DFT results

At the MACE-MPA-0 (machine-learned potential) level, ZrAu [P4/nmm] shows an atomic volume of 19.9 Å^3/atom.
According to OFR2, Sc2Y [I4/mmm] has an atomic volume of 26.8 Å^3/atom.
At the r2SCAN+rVV10 level, Au2AgZn [P4/mmm] (at 6 GPa) shows an atomic volume of 15.6 Å^3/atom.
According to DFT-r2SCAN, TiNiGe [P-6m2] has an atomic volume of 13.7 Å^3/atom.
At the DFT-HSE06 level, PbGe3Si [Imm2] (-1.5% uniaxial strain along [010]) shows an atomic volume of 25.2 Å^3/atom.
At the TM level, YVO4 [I41/amd] shows an atomic volume of 13.4 Å^3/atom. In the lab, YVO4 (I41/amd) shows a volume of 13.28 Å³/atom (diffraction).
According to DFT-r2SCAN, K2CuBr [Cmcm] has an atomic volume of 35.1 Å^3/atom.
At the DFT-r2SCAN level, La2CN2O2 [P-3m1] shows an atomic volume of 16.6 Å^3/atom.
According to DFT-PBEsol, Cd2InBiO6 [R3] has an atomic volume of 13.3 Å^3/atom.
At the DFT-PBEsol level, Hf3N4 [C2/m] (-2.25% biaxial strain in the (001) plane) shows an atomic volume of 12.5 Å^3/atom. In the lab, unstrained Hf3N4 (I-43d) shows a volume of 10.75 Å³/atom (diffraction).
At the DFT-r2SCAN level, Fr3Cs3H2F4 [C2/m] shows an atomic volume of 29.7 Å^3/atom.
According to PET-OMat-S (machine-learned potential), Sc3In2Al2N7 [R-3m] (+2% biaxial strain in the (0001) plane) has an atomic volume of 11.4 Å^3/atom.
At the DFT-PBEsol level, Y2TeSe3 [P-4m2] shows an atomic volume of 23.6 Å^3/atom.
According to r2SCAN+SOC, Ga2LuAlS6 [R3] has an atomic volume of 19.5 Å^3/atom.
According to DFT-HSE06, Sr2Pb4Sb3As [Cm] has an atomic volume of 34.2 Å^3/atom.
At the DFT (LDA) level, ditungsten carbide [R-3m] shows an atomic volume of 12.1 Å^3/atom.
At the DFT-PBEsol level, CoWN2 [P63mc] (remark: not the ground state) shows an atomic volume of 10.0 Å^3/atom.
According to PET-OMat-S (machine-learned potential), Ca2CuPtN [P4/mmm] has an atomic volume of 18.0 Å^3/atom.
At the DFT-PBEsol level, KScSTe [R3m] shows an atomic volume of 26.4 Å^3/atom.
According to DFT-r2SCAN, Hf2ZrCo3Ni3Ga3 [Imm2] (remark: doubtful) has an atomic volume of 13.9 Å^3/atom.
According to DFT-r2SCAN, AgSi [P21/m] has an atomic volume of 17.6 Å^3/atom.
At the PET-OMAD-S (machine-learned potential) level, Ge3S2Se [Cmcm] shows an atomic volume of 20.1 Å^3/atom.
According to HSE06+D3(BJ), CdHg5S4Se2 [P1] has an atomic volume of 23.5 Å^3/atom.
According to DFT-PBEsol, FrGaS2 [C2/c] has an atomic volume of 31.3 Å^3/atom.
At the r2SCAN+SOC level, NaMgCuSe2 [P2/c] shows an atomic volume of 23.6 Å^3/atom.
At the DFT-r2SCAN level, GaAlAs2 [Pmm2] shows an atomic volume of 22.8 Å^3/atom.
According to PET-MAD-S 1.6 (machine-learned potential), KSbSe2 [C2/c] has an atomic volume of 33.5 Å^3/atom. As measured, KSbSe2 (P-1) has a volume of 30.48 Å³/atom (diffraction).
At the DFT-r2SCAN level, L12 ZrPt3 (biaxially strained by +0.75% in the (001) plane) shows an atomic volume of 16.4 Å^3/atom. In the lab, unstrained ZrPt3 (Pm-3m) shows a volume of 15.88 Å³/atom (diffraction).
According to DFT-r2SCAN, galena (PbS) [Fm-3m] has an atomic volume of 26.7 Å^3/atom. Experimentally, it has a volume of 25.86 Å³/atom (120 K, diffraction).
According to DFT-PBEsol, CdS [R3m] has an atomic volume of 24.7 Å^3/atom. Measurements on CdS (F-43m) find a volume of 24.81 Å³/atom (diffraction).
According to LDA+SOC, white tin (tin) has an atomic volume of 26.1 Å^3/atom. Experiment gives it a volume of 27.06 Å³/atom (298 K, diffraction).
At the DFT-r2SCAN level, Zr2Pt2S2Te5Se [Cm] shows an atomic volume of 26.5 Å^3/atom.